Computed values

| compound | space group | system | functional | remark | mean atomic volume [Å^3/atom] | measured |
|---|---|---|---|---|---|---|
| GeO₆Si₂ | C222 | - | optB88-vdW | - | 14.7 | - |
| BInN₂ | Cm | uniaxial [010] strain of +2% | r2SCAN meta-GGA | - | 11.5 | - |
| Au₇Cu₃ | C2 | - | EAM (force field) | - | 14.9 | - |
| NaScSe₂ | R3̄m | - | DFT (PBEsol) | - | 22.4 | - |
| AgZn3 | P-6m2 | - | PBE+D4 | - | 15.0 | - |
| Bi2TiAlO6 | I4/m | at 12 GPa | PET-OMAD-S (machine-learned potential) | - | 10.7 | - |
| In2AlAs3 | P3m1 | - | DFT (PBEsol) | - | 26.3 | - |
| CuZr | Cm | -1% biaxial strain in the (001) plane | EAM (force field) | doubtful: it relaxed to a cell whose proportions differ from the given one's by over 8% | 18.0 | - |
| NbRe₃S₄Te₄ | R3m | - | DFT-LDA | - | 21.1 | - |
| Ag₃Sn | P6̄m2 | P = 7.5 GPa | SevenNet-l3i5 (machine-learned potential) | - | 18.7 | Ag3Sn (Pmmn) at ambient pressure: volume = 18.49 Å³/atom (diffraction) |
| Mg3ZnO4 | Pm-3m | at 20 GPa | PBE+D4 | - | 8.8 | - |
| Hf₂S₅Se₃TiW | Pm | - | PBE+D3(BJ) | - | 20.6 | - |
| GaNO₄ | P3₂21 | - | SevenNet-l3i5 (machine-learned potential) | - | 10.7 | - |
| C₂MoV | Pmma | +1% (010) biaxial strain | DFT (PBE) | - | 10.1 | - |
| Cu₅NiSn₂ | Pmm2 | uniaxial [001] strain of +2.4% | PET-OMat-S (machine-learned potential) | - | 14.2 | - |
| CaFNSr | R3m | +1% (0001) biaxial strain | PET-MAD-S 1.6 (machine-learned potential) | - | 17.4 | - |
| Sn3CGe2 | Cm | - | PET-MAD-S 1.6 (machine-learned potential) | - | 24.0 | - |
| Ba₂HfNbO₆ | P4/mmm | - | DFT (PBE) | - | 14.5 | - |
| cubic perovskite lead(II) zirconate | - | - | r2SCAN meta-GGA | - | 14.3 | PbZrO3 (Pbam): volume = 14.27 Å³/atom (100 K, diffraction) |
| AsB₄P₂Sb | R3m | - | GFN1-xTB (tight binding) | - | 13.4 | - |
| BaCuNiP2 | I-4m2 | - | DFT (PBE) | - | 19.1 | - |
| MoPtSe₃Te | P3m1 | - | rev-vdW-DF2 | - | 22.2 | - |
| BaCu₂O₂ | I4₁/amd | - | rigid-ion Morse (force field) | doubtful: it relaxed to a cell whose proportions differ from the given one's by over 8% | 16.0 | volume = 16.48 Å³/atom (diffraction) |
| K2AgF4 | I4/mmm | - | r2SCAN meta-GGA | - | 17.4 | K2AgF4 (Cmce): volume = 17.95 Å³/atom (200 K, diffraction) |
| ordered Si₀.₅Ge₀.₅C₇ | Imm2 | -1.5% (001) biaxial strain | GFN1-xTB (tight binding) | - | 7.0 | - |
| PbZn3Se2Te2 | Cm | -2.4% biaxial strain in the (010) plane | DFT (PBEsol) | - | 26.9 | - |
| Nb2O5 | I4/mmm | - | MACE-MPA-0 (machine-learned potential) | - | 19.4 | Nb2O5 (C2/c): volume = 11.91 Å³/atom (diffraction) |
| tungsten(IV) sulfide | P6₃/mmc | -1.2% (0001) biaxial strain | GFN1-xTB (tight binding) | - | 16.7 | unstrained WS2 (P63/mmc): volume = 17.68 Å³/atom (diffraction) |
| AsCdHgI | R3m | -3% (0001) biaxial strain | DFT-LDA | - | 30.4 | - |
| FeRuZn₂ | P4/mmm | P = 6 GPa | DFT (PBE) | - | 12.9 | - |
| Hf4AlN3 | P63/mmc | - | PET-OMAD-S (machine-learned potential) | - | 13.4 | - |
| rock-salt germanium carbide | Fm3̄m | - | r2SCAN meta-GGA | - | 10.3 | - |